| Formula | Symmetry | Functional | Computed bandgap [eV] | lab value |
|---|---|---|---|---|
| BaZrN2 | P4/nmm | HISS | 2.62 | band gap 1.97 eV (polycrystal, optical absorption edge) |
| AlB2-type NbB2 | P6/mmm | r2SCAN+rVV10 | 0.00 | band gap 0 eV (AlB2 type, a metal, no gap) |